Simulation summary

DFT-PBE run on rhombohedral NbInCs₄Br₁₂ in R3̄m, uniaxial ε_[112̄0] = +1.6%, ε_⊥ = 0 (remark: doubtful) finished: conduction-band effective mass = 2.86 m_0
DFT (LDA) run on orthorhombic Bi₂Al₂Cd in Cmmm finished: average volume per atom = 25.1 Å^3/atom
HSEsol run on ZrTiSn2S8, sheet, +3% biaxial strain in its plane finished: calculated direct band gap = 1.868 eV
PBE+U run on monoclinic Bi₃V₅O₁₄ in Cm finished: unit cell dimension a = 9.221 Å, lattice parameter b = 14.69 Å, lattice parameter c = 5.231 Å, β (conventional cell) = 98.40 deg
rev-vdW-DF2 run on rhombohedral InScN₂ in R3̄m, at 2 gigapascals finished: average volume per atom = 12.0 Å^3/atom
DFT (LDA) run on tetragonal Al₁₀W₃TaTi₂ in P4mm finished: ΔE_f = -0.21 eV per atom
DFT (r2SCAN) run on monoclinic Y₄SiO₈ in C2/m, at 1.5 gigapascals finished: average volume per atom = 13.5 Å^3/atom
PW91 run on cubic MnNiLa₂S₆ in Fm3̄m, at 7.5 gigapascals finished: magnetization M = 0.34 Bohr magnetons per atom
DFT-PBEsol run on hcp Ti, +2.4% isotropic strain within the (0001) plane finished: electronic density of states near the Fermi level (within about 0.2 eV) = 1.094 states/eV per atom, average v_F = 2.658 10⁵ m/s, strain energy = 9.797 meV per atom, ⟨σ_∥⟩ (tension positive) = 4.602 GPa
DFT-PBE run on Sr2TiZrO6 in P4/mmm finished: calculated direct band gap = 2.132 eV
DFT-PBE run on LaScO3 in P3m1 finished: hole conductivity effective mass (directional harmonic mean) = 1.909 m_0
DFT (r2SCAN) run on orthorhombic Ni₃CoGe₂Si₂ in Pmm2 finished: ΔE_f = -0.23 eV per atom
DFT-PBEsol run on monoclinic Ge₂In₂STe₄ in Cm, at 8 gigapascals finished: average volume per atom = 23.6 Å^3/atom
PBE+D3(BJ) run on InGa3Te4 in P3m1 finished: B_0 = 26 GPa
PBE+D3(BJ) run on monoclinic WNbS₂Se₂ in Pm, +1.5% axial strain in the [010] direction finished: electronic density of states near the Fermi level (within about 0.4 eV) = 0.376 states/eV per atom, strain energy = 2.204 meV per atom, uniaxial stress σ (positive in tension) = 2.511 GPa
DFT-PBE run on trigonal VHf₂N₃ in P3̄m1, with the lattice vectors of Hf₂ZrN₃ finished: electronic density of states near the Fermi level (within about 0.2 eV) = 0.539 states/eV per atom
HSE06@PBE run on SnSiO4 in C2221, -1% biaxial strain in the (001) plane finished: calculated bandgap energy = 4.84 eV
PET-OMat-S (machine-learned potential) run on trigonal GaInCu₂O₄ in P3̄m1, +2.4% isotropic strain within the (101̄0) plane finished: average volume per atom = 13.1 Å^3/atom
DFT-PBE run on tetragonal Tl₁₀FeLa₂ in I4/mmm finished: magnetization M = 0.00 Bohr magnetons per atom
HSE06@PBE run on orthorhombic TaLiO₃ in Cmcm finished: calculated bandgap energy = 5.52 eV; vs observed: TaLiO3 (R3c): band gap 4.5 eV (UV absorption edge)
DFT-PBEsol run on rhombohedral NbInS₄ in R3̄m, at 5 gigapascals finished: calculated bandgap energy = 0.00 eV
DFT (LDA) run on CuAu-I ordered GaInAs₂ in P4̄m2 finished: unit cell dimension a = 4.111 Å, lattice parameter c = 5.851 Å, ρ_calc = 5.615 g/cc, average nearest-neighbor distance = 2.491 Å
r²SCANh run on trigonal Ga₅InAs₃P₃ in P3m1 finished: calculated direct band gap = 1.192 eV
PBE+D3(BJ) run on hexagonal In₂ScP₂As in P6̄m2 finished: ΔE_f = -0.20 eV per atom